DFT results

| Formula | Symmetry | System | Functional | Remark | Result | expt. |
|---|---|---|---|---|---|---|
| TiMoC | P3m1 | (11-20) surface, 6.0 Å film | LDA | - | DOS near EF (about ±0.2 eV) 0.896 states/eV per atom | - |
| CoNi3Al4 | Im-3m | B substituting for Al, 1 in 16 | r2SCAN | - | DOS near EF (about ±0.4 eV) 0.546 states/eV per atom | - |
| Si2SnGe | P4/mmm | (110) surface, 5.4 Å film | r2SCAN | doubtful: it includes the strain energy of another functional's geometry | surface energy σ 0.36 J m-2 | - |
| Hf3Ge2(100) surface | #127 | 14.2 Å film | r2SCAN | doubtful: it includes the strain energy of another functional's geometry | surface energy σ 2.30 J m-2 | - |
| ScGaGeSiO7 | P1 | - | PBEsol | - | average ε∞ 3.739; long-wavelength index of refraction (isotropic average) 1.933 | - |
| BiCl | #12 | neutral Bi vacancy (V_{Bi}) (5-fold site), 24-atom cell | LDA | - | calculated maximum gap around the Fermi energy 0.495 eV; calculated highest occupied to lowest unoccupied eigenvalue gap 0.000 eV | - |
| Sb3N5(001) surface | #63 | 15.6 Å film | rSCAN | doubtful: it includes the strain energy of another functional's geometry | surface energy σ 1.78 J m-2 | - |
| Ni3Sn4 | #12 | - | PBEsol | - | V/N 17.5 Å³/atom | volume 17.86 Å³/atom (diffraction) |
| Hf3SnC4 | P-43m | - | PET-OMat-S (machine-learned potential) | - | formation energy -0.03 eV per atom | - |
| wurtzite MgTe(11-20) surface | #186 | 13.7 Å film | r²SCAN+rVV10 | - | ionization energy 6.17 eV | - |
| Fe(111) surface | #225 | 13.8 Å film | PBEsol | doubtful | DOS near EF (about ±0.2 eV) 1.840 states/eV per atom | - |
| RuNiGaAl(110) surface | #99 | 8.4 Å film | PBEsol | - | electron work function 4.87 eV | - |
| Hf3Si2(100) surface | #127 | 3.5 Å film | LDA | - | DOS near EF (about ±0.2 eV) 1.302 states/eV per atom | - |
| α-quartz-type BeF2(0001) surface | - | 7.0 Å film | HSE06@PBE | - | calculated bandgap 9.45 eV | - |
| NbWS2Se2 | #187 | neutral S vacancy (V_{S}), 24-atom cell | optB88-vdW | - | DOS near EF (about ±0.4 eV) 0.491 states/eV per atom | - |
| SnSi3 | #156 | neutral Si vacancy (V_{Si}) (next to 4 Si), 36-atom cell | r2SCAN | - | average displacement of first-nearest-neighbor atoms away from the defect site -0.600 Å; largest host-atom relaxation distance 2.262 Å | - |
| rock-salt ZnO | Fm-3m | (110) surface, 6.1 Å film | MACE-MPA-0+D3(BJ) (machine-learned potential) | - | surface energy σ 1.79 J m-2 | - |
| ZrTiH2 | #47 | neutral Zr vacancy (V_{Zr}), 32-atom cell | AM05 | - | DOS near EF (about ±0.4 eV) 0.628 states/eV per atom | - |
| Pb2SSe(11-20) surface | #156 | 7.6 Å film | PET-OMat-S (machine-learned potential) | - | surface energy σ 0.10 J m-2 | - |
| Ti3VO8 | Cm | - | r2SCAN | - | highest spin magnetic moment among all atomic sites 0.738 μ_B | - |
| monoclinic HfO2(001) surface | - | 5.2 Å film | HSE06@PBE | - | calculated bandgap 6.15 eV | bulk HfO2 (monoclinic, P21/c): band gap 6.0 eV (approximate) |
| Bi3SbS2Te3Se | #8 | - | rev-vdW-DF2 | - | V/N 30.4 Å³/atom | - |
| Zn3SeTe2(100) surface | #44 | 8.4 Å film | PBEsol | - | surface energy σ 0.34 J m-2 | - |
| AgCuSn | I4/mmm | (100) surface, 4.1 Å film | LDA | - | DOS near EF (about ±0.2 eV) 0.514 states/eV per atom | - |
| Ti3CN2(010) surface | #71 | 8.5 Å film | LDA | - | electron work function 3.54 eV | - |
| NaYS2 | #166 | - | PBEsol | - | V/N 22.1 Å³/atom | volume 22.49 Å³/atom (302 K, diffraction) |
| GeSiO4 | #5 | substitutional N impurity at the O site (N_{O}) (site 2 of 5), 1 in 24 | PBEsol | - | total spin moment ms of the cell 1 μ_B | - |
| MgAl7(11-20) surface | #166 | 7.2 Å film | PBEsol | doubtful | DOS near EF (about ±0.2 eV) 0.441 states/eV per atom | - |
| Bi2Sb2SeTe5 | #6 | ultrathin sheet, 3 layers | PBE+D3(BJ) | doubtful | EA 4.58 eV | - |
| Zn5S3SeTe | Imm2 | (010) surface, 7.9 Å film | PET-OMAD-S+D3(BJ) (machine-learned potential) | - | surface energy σ 0.67 J m-2 | - |
| Si2CGe(11-20) surface | #156 | 3.5 Å film | PET-OMat-S (machine-learned potential) | - | surface energy σ 0.65 J m-2 | - |
| LaAu | #63 | substitutional Ag impurity at the Au site (Ag_{Au}), under -0.5% of biaxial strain in the (001) plane, 1 in 12 | vdW-DF | - | DOS near EF (about ±0.4 eV) 0.846 states/eV per atom | - |